Computed values

tetragonal LaY₅Ag₄ (space group P4/mmm)
functional: r²SCAN
V/N: 26.2 A^3/atom

orthorhombic SnS (space group Pmn2₁)
functional: r²SCAN+rVV10
formation enthalpy: -0.47 eV per atom
experiment: SnS (herzenbergite, Pnma): formation enthalpy -24 kcal/mol, or -0.52 eV/atom

Ag3PS4 (space group Pmn21)
functional: DD-r²SCANH with spin-orbit coupling
calculated Eg: 2.62 eV
experiment: optical gap 2.43 eV (at room temperature, by diffuse reflectance)

rhombohedral Ni₂PtSi₄ (space group R3̄m)
functional: r²SCAN
magnetization M: 0.00 μ_B/atom